Simulation summary

compound  space group  system  theory  remark  mean atomic volume [Å³ per atom]  lab value
cubic silver barium iridium hydride (AgBaIrH₆)  #216  -  DFT-PBEsol  -  12  -
KNbO3  Amm2  +1.6% biaxial strain in the (010) plane  MS-B86bl  -  14  unstrained KNbO3 (Amm2): volume 12.94 Å³/atom (diffraction)
MgPd3Au2  P-3m1  -  DFT-HSE06  -  16  -
Ir2MgGa  Fm-3m  -  DFT-HSE06  -  14  -
orthorhombic hafnium tantalum nitride (Hf₃TaN₄)  #25  +0.75% uniaxial deformation along [100]  MACE-MPA-0 (machine-learned potential)  -  11  -
tetragonal intermetallic Ti₂InAl  #119  -  rev-vdW-DF2  -  18  -
orthorhombic Na₄Br₂IClF₄  #38  -  DFT (LDA)  -  19  -
Sr2MnTeO6  Fm-3m  -  DFT-r2SCAN  not the ground state  13  -